## SrLaAsSe [R3m, #160], bromine on the selenium site, 1-in-7 replacement
rSCAN results
calculated widest band gap in the vicinity of the Fermi level: 1.182 eV
calculated E_LUMO − E_HOMO: 0.000 eV

## SrNiCu2 [R-3m], (10-10) surface, 7.1 Å film
SCAN+rVV10 results
electron work function: 3.6 eV

## ZrGe3, (001) film, about 10 Å thick, with Hf for the outermost Zr
PBEsol results
remark: doubtful
density of states N(E) averaged over approximately EF ± 0.2 eV: 0.430 states/eV per atom

## WMoS2Se2 [P3m1, #156], antimony on the selenium site (next to 3 Mo), 1-in-8 replacement
HSE06+D3(BJ) results
calculated widest band gap in the vicinity of the Fermi level: 1.133 eV
calculated E_LUMO − E_HOMO: 0.000 eV
measured: WMoS2Se2 (alloy, P63/mmc): optical gap = 1.74 eV (nanostructure, UV-Vis absorbance)

## Zr2ZnSi [C2, #5], molybdenum on the zirconium site (next to 3 Si and 4 Zn), 1-in-14 replacement
r²SCAN results
density of states N(E) averaged over approximately EF ± 0.4 eV: 0.568 states/eV per atom

## NaGaAs [C2/m, #12]
HSE06 results
calculated energy gap: 0.6 eV

## InAsF6 [R-3], (11-20) surface, 7.6 Å film
HSE06 results
surface energy per unit area: 0.1 J/m2

## HfAg [P4/nmm, #129]
HSE06 results
calculated energy gap: 0.0 eV

## K2MoO2S2(001) surface [C2/c, #15], t_film = 4.1 Å
HSEsol+SOC results
calculated energy gap: 3.6 eV

## MgZn2(001) surface [C2/c, #15], t_film = 7.2 Å
LDA results
remark: doubtful: it includes the strain energy of another functional's geometry
surface energy per unit area: 0.6 J/m2

## Ta2Nb9 [C2/m], (001) surface, 12.4 Å film
PBEsol results
electron work function: 3.9 eV

## Ba3Sc4O9 [R-3m, #166]
PBEsol results
Voigt–Reuss–Hill shear modulus: 67.12 GPa
isotropic Young's modulus in the Voigt–Reuss–Hill (VRH) scheme: 171.8 GPa
C11: 242.7 GPa
C12: 81.20 GPa